Simulation summary

Ca2RbCsP2 [P4mm, #99]
functional: PBEsol on HSE06 bands + SOC
spherically averaged electron mobility μ_n (300 K): 101.7 cm² V⁻¹ s⁻¹
μ_e,ab (300 K): 105.4 cm² V⁻¹ s⁻¹
electron mobility μ_e in the c direction at 300 K: 94.29 cm² V⁻¹ s⁻¹

β-TeO3, +1.2% biaxial strain in the (0001) plane
functional: PBEsol on HSE06 bands + SOC
spherically averaged electron mobility μ_n (300 K): 92.62 cm² V⁻¹ s⁻¹
directionally averaged electron mobility in the plane of the applied strain at T = 300 K: 83.30 cm² V⁻¹ s⁻¹
300 K electron mobility, perpendicular to the plane of strain: 111.3 cm² V⁻¹ s⁻¹

rock-salt SrSe [Fm-3m], -3.6% biaxial strain in the (001) plane
functional: PBEsol on HSE06 bands + SOC
spherically averaged electron mobility μ_n (300 K): 59.65 cm² V⁻¹ s⁻¹
directionally averaged electron mobility in the plane of the applied strain at T = 300 K: 60.16 cm² V⁻¹ s⁻¹
300 K electron mobility, perpendicular to the plane of strain: 58.63 cm² V⁻¹ s⁻¹
μ_p at 300 K (isotropic average): 34.76 cm² V⁻¹ s⁻¹
mean μ_p within the strained plane at T = 300 K: 43.14 cm² V⁻¹ s⁻¹
μ_h (300 K, perpendicular to the strained plane): 18.01 cm² V⁻¹ s⁻¹

AlBN2 [P3m1, #156], +2.25% shear strain between [11-20] and [1-100]
functional: PBEsol on HSE06 bands + SOC
spherically averaged electron mobility μ_n (300 K): 124.5 cm² V⁻¹ s⁻¹

InSc2YN4 [I-4m2, #119], -0.8% biaxial strain in the (001) plane
functional: PBEsol on HSE06 bands + SOC
spherically averaged electron mobility μ_n (300 K): 280.1 cm² V⁻¹ s⁻¹
directionally averaged electron mobility in the plane of the applied strain at T = 300 K: 385.9 cm² V⁻¹ s⁻¹
300 K electron mobility, perpendicular to the plane of strain: 68.42 cm² V⁻¹ s⁻¹
μ_p at 300 K (isotropic average): 123.8 cm² V⁻¹ s⁻¹
mean μ_p within the strained plane at T = 300 K: 183.8 cm² V⁻¹ s⁻¹
μ_h (300 K, perpendicular to the strained plane): 3.710 cm² V⁻¹ s⁻¹

wurtzite ZnSe, +5.4% shear strain between [11-20] and [1-100]
functional: PBEsol on HSE06 bands + SOC
spherically averaged electron mobility μ_n (300 K): 741.6 cm² V⁻¹ s⁻¹
μ_p at 300 K (isotropic average): 84.56 cm² V⁻¹ s⁻¹
experiment: ZnSe (F-43m): electron mobility = 530 cm²/(V s) (300 K, undoped), hole mobility = 28 cm²/(V s) (300 K, undoped)

RhNbGe [F-43m, #216], +0.5% uniaxial strain along [110]
functional: PBEsol on HSE06 bands + SOC
spherically averaged electron mobility μ_n (300 K): 897.7 cm² V⁻¹ s⁻¹
electron mobility parallel to the applied stress at 300 K: 891.8 cm² V⁻¹ s⁻¹
average electron mobility perpendicular to the stress at 300 K: 900.6 cm² V⁻¹ s⁻¹
μ_p at 300 K (isotropic average): 263.7 cm² V⁻¹ s⁻¹
μ_p (∥ stress, 300 K): 296.4 cm² V⁻¹ s⁻¹
average hole mobility perpendicular to the stress at 300 K: 247.3 cm² V⁻¹ s⁻¹

HfMgN2 [R-3m, #166]
functional: PBEsol on HSE06 bands + SOC
spherically averaged electron mobility μ_n (300 K): 280.8 cm² V⁻¹ s⁻¹
μ_e,ab (300 K): 288.1 cm² V⁻¹ s⁻¹
electron mobility μ_e in the c direction at 300 K: 266.0 cm² V⁻¹ s⁻¹
μ_p at 300 K (isotropic average): 101.3 cm² V⁻¹ s⁻¹
in-plane (ab) hole mobility at 300 K: 125.8 cm² V⁻¹ s⁻¹
μ_h (∥ c, 300 K): 52.38 cm² V⁻¹ s⁻¹

Zn2GeSiN4 [I-4, #82], -3% biaxial strain in the (001) plane
functional: PBEsol on HSE06 bands + SOC
spherically averaged electron mobility μ_n (300 K): 702.0 cm² V⁻¹ s⁻¹
directionally averaged electron mobility in the plane of the applied strain at T = 300 K: 690.9 cm² V⁻¹ s⁻¹
300 K electron mobility, perpendicular to the plane of strain: 724.2 cm² V⁻¹ s⁻¹

4H-SnS2 [P6_3mc, #186], +2.25% shear strain between [1-100] and [0001]
functional: PBEsol on HSE06 bands + SOC
spherically averaged electron mobility μ_n (300 K): 89.77 cm² V⁻¹ s⁻¹
experiment: SnS2 (P-3m1): electron mobility = 46 cm²/(V s) (single crystal, 298 K, n-type, vapor transport, annealed 500 C in sulfur)

Al2GaP2Sb [Imm2, #44]
functional: PBEsol on HSE06 bands + SOC
spherically averaged electron mobility μ_n (300 K): 1211 cm² V⁻¹ s⁻¹
μ_p at 300 K (isotropic average): 671.3 cm² V⁻¹ s⁻¹

chalcopyrite ZnSiAs2
functional: PBEsol on HSE06 bands + SOC
spherically averaged electron mobility μ_n (300 K): 412.1 cm² V⁻¹ s⁻¹
μ_e,ab (300 K): 490.3 cm² V⁻¹ s⁻¹
electron mobility μ_e in the c direction at 300 K: 255.8 cm² V⁻¹ s⁻¹
experiment: electron mobility = 40 cm²/(V s) (300 K, undoped), electron mobility = 40 cm²/(V s) (1e+09 carriers per cm³, 298 K, n-type, non-stoichiometric)

InGaP2 [P3m1], at 0.5 GPa
functional: PBEsol on HSE06 bands + SOC
spherically averaged electron mobility μ_n (300 K): 2226 cm² V⁻¹ s⁻¹
μ_e,ab (300 K): 2460 cm² V⁻¹ s⁻¹
electron mobility μ_e in the c direction at 300 K: 1758 cm² V⁻¹ s⁻¹
μ_p at 300 K (isotropic average): 180.4 cm² V⁻¹ s⁻¹
in-plane (ab) hole mobility at 300 K: 213.6 cm² V⁻¹ s⁻¹
μ_h (∥ c, 300 K): 114.0 cm² V⁻¹ s⁻¹
experiment: Ga0.5In0.5P (alloy, F-43m): electron mobility = 3000 cm²/(V s) (2e+15 carriers per cm³, 300 K, undoped, n-type), hole mobility = 40 cm²/(V s) (1e+18 carriers per cm³, 300 K, p-type, Zn-doped)

HfTiN2O [I4mm]
functional: PBEsol on HSE06 bands + SOC
spherically averaged electron mobility μ_n (300 K): 148.8 cm² V⁻¹ s⁻¹
μ_e,ab (300 K): 222.5 cm² V⁻¹ s⁻¹
electron mobility μ_e in the c direction at 300 K: 1.177 cm² V⁻¹ s⁻¹
μ_p at 300 K (isotropic average): 76.48 cm² V⁻¹ s⁻¹
in-plane (ab) hole mobility at 300 K: 113.6 cm² V⁻¹ s⁻¹
μ_h (∥ c, 300 K): 2.168 cm² V⁻¹ s⁻¹

CaZn2N2 [P-3m1]
functional: PBEsol on HSE06 bands + SOC
spherically averaged electron mobility μ_n (300 K): 726.4 cm² V⁻¹ s⁻¹
μ_e,ab (300 K): 746.5 cm² V⁻¹ s⁻¹
electron mobility μ_e in the c direction at 300 K: 686.2 cm² V⁻¹ s⁻¹
μ_p at 300 K (isotropic average): 76.70 cm² V⁻¹ s⁻¹
in-plane (ab) hole mobility at 300 K: 94.17 cm² V⁻¹ s⁻¹
μ_h (∥ c, 300 K): 41.76 cm² V⁻¹ s⁻¹
experiment: CaZn2N2 (P-3m1): electron mobility = 4.3 cm²/(V s) (film, 640 nm, 6e+13 carriers per cm³, 295 K, Hall mobility, ac-field Hall effect), electron mobility = 12 cm²/(V s) (film, 150 nm, 295 K, Hall mobility, dc Hall effect), hole mobility = 0.3 cm²/(V s) (film, 150 nm, 2e+13 carriers per cm³, 295 K, Hall mobility, ac-field Hall effect)

half-Heusler SnPdHf, at 0.5 GPa
functional: PBEsol on HSE06 bands + SOC
spherically averaged electron mobility μ_n (300 K): 230.2 cm² V⁻¹ s⁻¹
μ_p at 300 K (isotropic average): 116.1 cm² V⁻¹ s⁻¹

InAlN2 [P3m1], +1% biaxial strain in the (11-20) plane
functional: PBEsol on HSE06 bands + SOC
spherically averaged electron mobility μ_n (300 K): 1050 cm² V⁻¹ s⁻¹
directionally averaged electron mobility in the plane of the applied strain at T = 300 K: 1062 cm² V⁻¹ s⁻¹
300 K electron mobility, perpendicular to the plane of strain: 1026 cm² V⁻¹ s⁻¹
μ_p at 300 K (isotropic average): 55.62 cm² V⁻¹ s⁻¹
mean μ_p within the strained plane at T = 300 K: 24.09 cm² V⁻¹ s⁻¹
μ_h (300 K, perpendicular to the strained plane): 118.7 cm² V⁻¹ s⁻¹

B2NP [Pmc2_1, #26], -3.6% biaxial strain in the (100) plane
functional: PBEsol on HSE06 bands + SOC
remark: doubtful
spherically averaged electron mobility μ_n (300 K): 689.7 cm² V⁻¹ s⁻¹
directionally averaged electron mobility in the plane of the applied strain at T = 300 K: 311.9 cm² V⁻¹ s⁻¹
300 K electron mobility, perpendicular to the plane of strain: 1445 cm² V⁻¹ s⁻¹
μ_p at 300 K (isotropic average): 844.0 cm² V⁻¹ s⁻¹
mean μ_p within the strained plane at T = 300 K: 456.2 cm² V⁻¹ s⁻¹
μ_h (300 K, perpendicular to the strained plane): 1620 cm² V⁻¹ s⁻¹

AlInP2 [P-4m2, #115]
functional: PBEsol on HSE06 bands + SOC
spherically averaged electron mobility μ_n (300 K): 307.9 cm² V⁻¹ s⁻¹
μ_e,ab (300 K): 246.9 cm² V⁻¹ s⁻¹
electron mobility μ_e in the c direction at 300 K: 429.8 cm² V⁻¹ s⁻¹
directionally averaged electron mobility in the plane of the applied strain at T = 300 K: 338.3 cm² V⁻¹ s⁻¹
300 K electron mobility, perpendicular to the plane of strain: 246.9 cm² V⁻¹ s⁻¹
μ_p at 300 K (isotropic average): 193.2 cm² V⁻¹ s⁻¹
experiment: Al0.5In0.5P (alloy, F-43m): electron mobility = 400 cm²/(V s) (1e+17 carriers per cm³, 300 K, n-type, Se-doped)

SiGe [P-6m2], at 1.5 GPa
functional: PBEsol on HSE06 bands + SOC
remark: doubtful
spherically averaged electron mobility μ_n (300 K): 225.9 cm² V⁻¹ s⁻¹
μ_e,ab (300 K): 253.6 cm² V⁻¹ s⁻¹
electron mobility μ_e in the c direction at 300 K: 170.6 cm² V⁻¹ s⁻¹
μ_p at 300 K (isotropic average): 5241 cm² V⁻¹ s⁻¹
in-plane (ab) hole mobility at 300 K: 6719 cm² V⁻¹ s⁻¹

AlSiP [P3m1]
functional: PBEsol on HSE06 bands + SOC
remark: doubtful
spherically averaged electron mobility μ_n (300 K): 536.9 cm² V⁻¹ s⁻¹

SrPb2S3 [P-3m1, #164]
functional: PBEsol on HSE06 bands + SOC
spherically averaged electron mobility μ_n (300 K): 119.5 cm² V⁻¹ s⁻¹
μ_e,ab (300 K): 140.3 cm² V⁻¹ s⁻¹
electron mobility μ_e in the c direction at 300 K: 77.97 cm² V⁻¹ s⁻¹
μ_p at 300 K (isotropic average): 98.14 cm² V⁻¹ s⁻¹
in-plane (ab) hole mobility at 300 K: 104.7 cm² V⁻¹ s⁻¹
μ_h (∥ c, 300 K): 85.03 cm² V⁻¹ s⁻¹

MgO [Fm-3m], -2% uniaxial strain along [001]
functional: PBEsol on HSE06 bands + SOC
spherically averaged electron mobility μ_n (300 K): 297.6 cm² V⁻¹ s⁻¹
electron mobility parallel to the applied stress at 300 K: 295.6 cm² V⁻¹ s⁻¹
average electron mobility perpendicular to the stress at 300 K: 298.6 cm² V⁻¹ s⁻¹
experiment: unstrained MgO (Fm-3m): electron mobility = 10 cm²/(V s)

InSc3N4 [I4/mmm, #139], +2% uniaxial strain along [001]
functional: PBEsol on HSE06 bands + SOC
spherically averaged electron mobility μ_n (300 K): 348.4 cm² V⁻¹ s⁻¹
electron mobility parallel to the applied stress at 300 K: 62.78 cm² V⁻¹ s⁻¹
average electron mobility perpendicular to the stress at 300 K: 491.1 cm² V⁻¹ s⁻¹
μ_p at 300 K (isotropic average): 138.4 cm² V⁻¹ s⁻¹
μ_p (∥ stress, 300 K): 0.636 cm² V⁻¹ s⁻¹
average hole mobility perpendicular to the stress at 300 K: 207.3 cm² V⁻¹ s⁻¹